First-principles data

As measured, unstrained ZnTe (zinc blende, F-43m) has a highest zone-centre phonon of 177 cm⁻¹ (single crystal, 300 K, off-resonance Raman). With SevenNet-0 (machine-learned potential), we obtain for ZnTe (space group F-43m) (+2.4% biaxial strain in the (001) plane, other dimensions held) (remark: without LO-TO splitting) a highest Γ-point phonon frequency of 143 cm^-1.

With DFT (PBE), we obtain for CuAu-ordered InGaSb2 (space group P-4m2) (remark: without LO-TO splitting) a highest Γ-point phonon frequency of 195 cm^-1.

With SevenNet-0 (machine-learned potential), we obtain for MoAl2 (space group I4/mmm) (remark: without LO-TO splitting) a highest Γ-point phonon frequency of 285 cm^-1.

Calculations on Rb<sub>2</sub>ZrWCl<sub>6</sub> (space group P-3m1) with DFT (PBEsol) (remark: without LO-TO splitting) yield a highest Γ-point phonon frequency of 289 cm^-1.